Calculated properties

We ran PBEsol+D3(BJ) on CuPt-ordered GaAlAs2 (space group R3m) and found that its theoretical energy band gap is 0.98 eV.

When ordered Mg<sub>0.5</sub>Hg<sub>0.5</sub>S (space group R3m, rhombohedral) is calculated with vdW-DF-cx, the electron effective mass is 0.11 m0.

When InGaAl₄N₆ (space group Cm) is calculated with vdW-DF-cx, the theoretical smallest direct gap is 2.583 eV.

When CoIr (space group R-3m, rhombohedral) (at the lattice parameters of CoFe) is calculated with PBEsol (remark: doubtful), the net spin moment is 0.39 μB/atom.

We ran revPBE on AuPbO2 (space group P63/mmc) (remark: doubtful: it includes the strain energy of another functional's geometry) and found that its ΔH<sub>f</sub> is -0.50 eV atom⁻¹.

We ran MACE-MPA-0 (machine-learned potential) on BaSi<sub>6</sub>N<sub>8</sub> (space group Imm2, orthorhombic) ((100)-plane biaxial strain: +0.5%) and found that its strain-induced change in total energy is 0.618 meV per atom and its half-trace of the in-plane stress tensor (compression negative) is 1.615 GPa.

When GeSiN<sub>2</sub>O (space group Cm, monoclinic) is calculated with HSEsol, the theoretical smallest direct gap is 4.813 eV.

When LiCaN (space group Pnma, orthorhombic) ((001)-plane biaxial strain: -2%) is calculated with PET-OMat-S (machine-learned potential), the V/N is 14.0 A^3/atom.

We ran PET-OMat-S (machine-learned potential) on HfTi<sub>2</sub>V<sub>2</sub>N<sub>5</sub> (space group R-3m, rhombohedral) (-1.6% uniaxial deformation along [0001]) and found that its strain-induced change in total energy is 2.477 meV per atom and its applied uniaxial stress (σ > 0 for tension) is -5.081 GPa.

We ran PBE on AgInV<sub>2</sub>O<sub>6</sub> (space group P4/mmm, tetragonal) (remark: doubtful: it includes the strain energy of another functional's geometry) and found that its ΔH<sub>f</sub> is -1.70 eV atom⁻¹.

When hcp silver (space group P6<sub>3</sub>/mmc, hexagonal) is calculated with GFN1-xTB (tight binding), the V/N is 18.9 A^3/atom. In experiments on it, the volume is 17.81 Å³/atom (diffraction).

When NaAgBr<sub>2</sub> (space group P3m1, trigonal) is calculated with r2SCAN, the reciprocal of the direction-averaged inverse hole effective mass is 1.158 m0.